According to GGA-PBEsol, HfZrO4 in R-3m (under an applied pressure of 6 GPa) has a volume per atom of 10.5 A^3/atom.

At the Stillinger-Weber (force field) level, ZnS in P3m1 shows a volume per atom of 19.7 A^3/atom. In the lab, ZnS (P63mc) shows a volume of 19.81 Å³/atom (diffraction).

According to GFN1-xTB (tight binding), GaAl2BAs4 in Cm (under an applied pressure of 3 GPa) (remark: doubtful: it relaxed to a cell whose proportions differ from the given one's by over 8%) has a volume per atom of 17.8 A^3/atom.

According to GGA-PBEsol, Ni2Si in Pnma ((001)-plane biaxial strain: -3%) has a volume per atom of 10.3 A^3/atom. As measured, unstrained Ni2Si (Pnma) has a volume of 10.92 Å³/atom (diffraction).

At the DFT-LDA level, half-Heusler LuNiSb shows a volume per atom of 18.9 A^3/atom. Measurements on LuNiSb (F-43m) find a volume of 20.04 Å³/atom (diffraction).

At the r2SCAN meta-GGA level, Mo2Ru2CN3 in P3m1 shows a volume per atom of 10.4 A^3/atom.

According to r2SCAN meta-GGA, CoNiAl2 in P4/mmm (under an applied pressure of 4 GPa) has a volume per atom of 11.3 A^3/atom.

At the r²SCAN+rVV10 level, SnPtS4 in P-3m1 ((0001)-plane biaxial strain: -1%) shows a volume per atom of 20.8 A^3/atom.

According to PET-OMat-S (machine-learned potential), AuCuSn2 in Imm2 has a volume per atom of 21.7 A^3/atom.

According to SevenNet-0 (machine-learned potential), Al2AsSb in R3m (+3% strain applied along the [11-20] axis) has a volume per atom of 26.9 A^3/atom.

According to GGA-PBEsol, Sr2FeCuO6 in Fm-3m has a volume per atom of 11.0 A^3/atom.

According to PET-OMat-S (machine-learned potential), CuPbAlAs2 in Pmmm has a volume per atom of 26.5 A^3/atom.

At the r2SCAN meta-GGA level, CuIn in Pm-3m shows a volume per atom of 17.0 A^3/atom.

According to DFT-LDA, HCrO2 in I4/m has a volume per atom of 9.2 A^3/atom. Experimentally, HCrO2 (Pmn21) has a volume of 7.70 Å³/atom (diffraction).

At the GGA-PBE level, GaAl2PAs2 in I-4m2 ((001)-plane biaxial strain: +3%) shows a volume per atom of 23.3 A^3/atom.

According to DFT-LDA, Te in P3121 has a volume per atom of 31.0 A^3/atom. In the lab, it shows a volume of 33.94 Å³/atom (diffraction).

At the rigid-ion Morse (force field) level, Ba2ZrSnO6 in P4/mmm shows a volume per atom of 14.4 A^3/atom.

According to GGA-PBEsol, NiZr in Pm-3m has a volume per atom of 15.9 A^3/atom. In experiments on NiZr (Cmcm), the volume is 16.65 Å³/atom (diffraction).

At the r2SCAN meta-GGA level, GaAlO3 in Pm-3m shows a volume per atom of 9.5 A^3/atom.

According to GGA-PBEsol, Gd2SeS in R-3m has a volume per atom of 22.4 A^3/atom.

At the PET-OMat-S (machine-learned potential) level, Cd2SSe in P4/mmm (under an applied pressure of 8 GPa) shows a volume per atom of 20.2 A^3/atom.

According to PET-MAD-S 1.6 (machine-learned potential), Hf3AuZn2 in P-3m1 (+3% strain applied along the [0001] axis) has a volume per atom of 18.4 A^3/atom.

At the PET-OMat-S (machine-learned potential) level, Ti4S5TeSe2 in Cm shows a volume per atom of 21.6 A^3/atom.

According to GGA-PBE, Hg2SeTe in P-4m2 has a volume per atom of 34.1 A^3/atom.

According to PET-OMAD-S (machine-learned potential), MoFeP in Pnma (+1% uniaxial strain along [001]) has a volume per atom of 11.8 A^3/atom.

According to DFT-LDA, HfZrV2W2 in Pmma has a volume per atom of 16.5 A^3/atom.

At the GGA-PBEsol level, NbW2CN2 in P-6m2 (-0.8% biaxial strain in the (0001) plane) shows a volume per atom of 10.2 A^3/atom.

At the GGA-PBEsol level, perovskite-type RbNbO3 in Amm2 ((001)-plane biaxial strain: -4.5%) shows a volume per atom of 12.7 A^3/atom. When unstrained RbNbO3 (Amm2) is measured, the volume is 13.63 Å³/atom (300 K, diffraction).

At the PET-MAD-S 1.6+D3(BJ) (machine-learned potential) level, In4Te2SeS in P3m1 shows a volume per atom of 31.5 A^3/atom.

According to PBE+D3(BJ), FeTaP2I2 in P-6m2 (-0.8% biaxial strain in the (0001) plane) has a volume per atom of 20.1 A^3/atom.

According to MACE-MPA-0 (machine-learned potential), NaKNiF4 in I4mm ((001)-plane biaxial strain: +1.2%) has a volume per atom of 15.0 A^3/atom.

At the PET-MAD-S 1.6 (machine-learned potential) level, Pb2SnS3 in Immm shows a volume per atom of 26.1 A^3/atom.